Simulation summary

MS-PBEl predicts that InB₂NSb₂ (Cm) (remark: doubtful: it includes the strain energy of another functional's geometry) has a ΔE_f of 0.24 eV atom⁻¹.
PET-MAD-S 1.6 (machine-learned potential) predicts that In₂Al₃As₄Bi (I-4m2) has a ΔE_f of -0.37 eV atom⁻¹.
PBEsol predicts that Ru₂ScZr₂Mg (I4/mmm) has a ΔE_f of -0.41 eV atom⁻¹.
HSE06 gives Sn₃In₃Pd₄ (P2/c) a ΔE_f of -0.54 eV atom⁻¹.
LDA predicts that KMn2F7 (Cmmm) (remark: doubtful: it includes the strain energy of another functional's geometry) has a ΔE_f of -2.78 eV atom⁻¹.
PBEsol gives CuZn₂Y₂ (C2/m) a ΔE_f of -0.32 eV atom⁻¹.
optPBE-vdW gives PtTi₂ZrSi₄ (Pm) (remark: doubtful: it includes the strain energy of another functional's geometry) a ΔE_f of -0.54 eV atom⁻¹.
r2SCAN predicts that NiFe₂Nb₃ (I4/mmm) (remark: doubtful) has a ΔE_f of 0.04 eV atom⁻¹.
r2SCAN+rVV10 gives Sn₃S₂Te₄ (P3m1) (remark: doubtful: it includes the strain energy of another functional's geometry) a ΔE_f of -0.22 eV atom⁻¹.
HSE06+D3(BJ) predicts that BiSF (P6₃mc) has a ΔE_f of -1.31 eV atom⁻¹.
HSE06 gives PtAg₂Sr (Cmcm) a ΔE_f of -0.36 eV atom⁻¹.
PBEsol predicts that Sn₅MgTe₆ (C2/m) has a ΔE_f of -0.37 eV atom⁻¹.
r2SCAN predicts that Hf2AlO5 (Cmcm) (remark: doubtful: two programs disagree under PBEsol) has a ΔE_f of -3.45 eV atom⁻¹.
When ScP (Fm-3m) is measured, the formation enthalpy is -343 kJ/mol (298 K, Knudsen effusion at 1767-2209 K). WC gives B2 scandium phosphide a ΔE_f of -1.03 eV atom⁻¹.
r2SCAN gives Mg₂SiGeP₂As₂ (P1) (P1 site ordering, fraction of unlike pairs = 50%) a ΔE_f of -0.42 eV atom⁻¹.
PBEsol gives UCoSn5 (P4/mmm) a ΔE_f of -0.07 eV atom⁻¹.
r2SCAN predicts that Zn₂LaSrSi₂ (C2/m) has a ΔE_f of -0.61 eV atom⁻¹.
LDA predicts that Zr₄Ta₃Hf (Cmmm) (remark: doubtful: it includes the strain energy of another functional's geometry) has a ΔE_f of 0.18 eV atom⁻¹.
PET-OMat-S (machine-learned potential) gives WFe2Ni (P4/mmm) a ΔE_f of 0.00 eV atom⁻¹.
PBEsol gives Bi₂NiSr₃O₉ (P-3m1) a ΔE_f of -1.78 eV atom⁻¹.
When MgTiO3 (R-3) is measured, the formation enthalpy is -1576.2 kJ/mol. r2SCAN+D3(BJ) gives MgTiO₃ (magnesium metatitanate) (P4mm) a ΔE_f of -3.04 eV atom⁻¹.
PBEsol predicts that PuRbCO₅ (P6₃/mmc) has a ΔE_f of -2.35 eV atom⁻¹.
SevenNet-0 (machine-learned potential) predicts that Cu3In2Sn (Amm2) has a ΔE_f of 0.10 eV atom⁻¹.
r2SCAN predicts that Lu4ZrAg5 (P4/mmm) has a ΔE_f of -0.24 eV atom⁻¹.
mBEEF gives Pt₃S₅Se (R3) (remark: doubtful: it includes the strain energy of another functional's geometry) a ΔE_f of -0.38 eV atom⁻¹.
PET-OMAD-S (machine-learned potential) gives MgZnS2 (P1) (P1 order) a ΔE_f of -1.11 eV atom⁻¹.
r2SCAN+SOC gives YPo (P6₃/mmc) a ΔE_f of -1.00 eV atom⁻¹.
RPA@PBEsol gives Ga₃CoTi₄ (P4/mmm) (remark: doubtful: it includes the strain energy of another functional's geometry) a ΔE_f of -0.44 eV atom⁻¹.
PBEsol predicts that CsTlIn2ICl3 (P1) (P1 order with 45% unlike pairs) has a ΔE_f of -1.07 eV atom⁻¹.
AM05 predicts that ZrTi₅VN₇ (R3m) (remark: doubtful: it includes the strain energy of another functional's geometry) has a ΔE_f of -1.71 eV atom⁻¹.
PBEsol predicts that Ni₃Pt₄Ru (I4/mmm) has a ΔE_f of -0.03 eV atom⁻¹.
r2SCAN gives SnAlV₄ (I422) a ΔE_f of 0.17 eV atom⁻¹.